rock-salt TiN [Fm-3m] / PBE / density of states within about 0.4 eV of the Fermi level: 0.430 states/eV per atom
ullmannite (nickel antimony sulfide) / r2SCAN+SOC / density of states within about 0.4 eV of the Fermi level: 0.434 states/eV per atom
Sc<sub>2</sub>SeS [P4/mmm] / SCAN / density of states within about 0.4 eV of the Fermi level: 0.510 states/eV per atom
fcc iridium / PBEsol / density of states within about 0.4 eV of the Fermi level: 0.942 states/eV per atom / shear modulus (Hill average): 243.1 GPa / Young's modulus (Hill average): 604.2 GPa / elastic constant C11: 649.2 GPa / elastic constant C12: 262.5 GPa / elastic constant C44: 283.4 GPa [observed: shear modulus 210 GPa (fcc), Young's modulus 538 GPa (293 K), C11 580 GPa (single crystal, 300 K), C12 242 GPa (single crystal, 300 K), C44 262 GPa (fcc)]
fcc silver / r2SCAN+D4 / density of states within about 0.4 eV of the Fermi level: 0.292 states/eV per atom
tungsten [Im-3m] / LDA / density of states within about 0.4 eV of the Fermi level: 0.502 states/eV per atom
fcc lithium / r²SCAN / density of states within about 0.4 eV of the Fermi level: 0.455 states/eV per atom / shear modulus (Hill average): 5.34 GPa / Young's modulus (Hill average): 14.10 GPa / elastic constant C11: 15.39 GPa / elastic constant C12: 11.97 GPa / elastic constant C44: 10.89 GPa [observed: Li (Im-3m): shear modulus 4.22 GPa; Li (bcc, Im-3m): Young's modulus 11.7 GPa]
rock-salt YSb [Fm-3m] / LDA / density of states within about 0.4 eV of the Fermi level: 0.165 states/eV per atom
molybdenum [Im-3m] / LAK / density of states within about 0.4 eV of the Fermi level: 0.575 states/eV per atom
pyrite-type rhodium diselenide / r²SCAN / density of states within about 0.4 eV of the Fermi level: 0.662 states/eV per atom
Sc-Ti-Ru compound Sc<sub>3</sub>TiRu<sub>4</sub> [Im-3m] / PBEsol (remark: doubtful) / density of states within about 0.4 eV of the Fermi level: 0.689 states/eV per atom
RuB2-type osmium diboride / PBEsol / density of states within about 0.4 eV of the Fermi level: 0.221 states/eV per atom / Drude plasma energy (mean over directions): 4.561 eV / resistivity times mean free path, ρλ (mean over directions): 15.20 10⁻¹⁶ Ω m²
Ru-Ti-Al compound Ru<sub>2</sub>TiAl [P4/mmm] / PW91 / density of states within about 0.4 eV of the Fermi level: 0.573 states/eV per atom
ruthenium [Fm-3m] / r²SCAN / density of states within about 0.4 eV of the Fermi level: 1.051 states/eV per atom
α-tin / PBE / density of states within about 0.4 eV of the Fermi level: 0.105 states/eV per atom
L12 ScRh<sub>3</sub> / PBEsol / density of states within about 0.4 eV of the Fermi level: 0.920 states/eV per atom / shear modulus (Hill average): 93.57 GPa / Young's modulus (Hill average): 244.8 GPa / elastic constant C11: 283.7 GPa / elastic constant C12: 177.6 GPa / elastic constant C44: 136.8 GPa